BaSnO2 in Pmmn; WC; volume 23.5 Å³/atom
monoclinic Zr2CoNi in P21/m; HISS; volume 16.0 Å³/atom
rhombohedral ScI3 (scandium triiodide) in R-3, -3% biaxial strain in the (0001) plane; PET-OMat-S+D3(BJ) (machine-learned potential); volume 35.4 Å³/atom
orthorhombic InGaB2P4 in Amm2; PET-MAD-S 1.6 (machine-learned potential); volume 16.8 Å³/atom
beta-krypton difluoride; r2SCAN+rVV10; volume 19.2 Å³/atom
orthorhombic ordered AlP0.5Sb0.5 in Pmc21; MACE-MPA-0 (machine-learned potential); volume 24.8 Å³/atom
hexagonal Ti4C2GeAl in P-6m2; PBEsol; volume 13.3 Å³/atom
monoclinic Y3Ga2InN6 in C2/m; PET-MAD-S 1.6 (machine-learned potential); volume 12.8 Å³/atom
trigonal Zr4Sn2CN in P-3m1; OFR2; volume 17.4 Å³/atom
rhombohedral Sn3MgSSe3 in R3m; r2SCAN; volume 25.3 Å³/atom
zircon-type BTaO4; PBEsol; volume 8.8 Å³/atom [observed: volume = 8.82 Å³/atom (diffraction)]
rhombohedral InGa5BAs7 in R3m, +3% uniaxial strain along [0001]; GFN1-xTB (tight binding); volume 22.9 Å³/atom
trigonal Mg2In2Se5 in P-3m1; PET-MAD-S 1.6+D3(BJ) (machine-learned potential); volume 25.3 Å³/atom
hexagonal ordered Si0.5Sn0.5 in P-6m2; LDA; volume 26.2 Å³/atom
diyttrium carbide electride, +1.6% biaxial strain in the (0001) plane; HSE12s; volume 23.7 Å³/atom [observed: unstrained Y2C (R-3m): volume = 22.71 Å³/atom (diffraction)]
trigonal CsScCdBr6 in P312; HSE06; volume 39.7 Å³/atom